- Ba2Cd2As2O (I4/mmm): MACE-MPA-0 (machine-learned potential) cell volume per atom 26.3 Å^3/atom
- AgCd (Pm-3m), (001) in-plane biaxial strain of +1.5%: PBEsol cell volume per atom 18.2 Å^3/atom; vs experimental value: unstrained AgCd (Pm-3m): volume 18.46 Å³/atom (diffraction)
- α-MoB2 (P6/mmm), (11-20) in-plane biaxial strain of -1.5%: WC cell volume per atom 8.5 Å^3/atom; vs experimental value: unstrained MoB2 (P6/mmm): volume 8.27 Å³/atom (diffraction)
- Cd3MgS2Se2 (Cmmm): r2SCAN cell volume per atom 21.2 Å^3/atom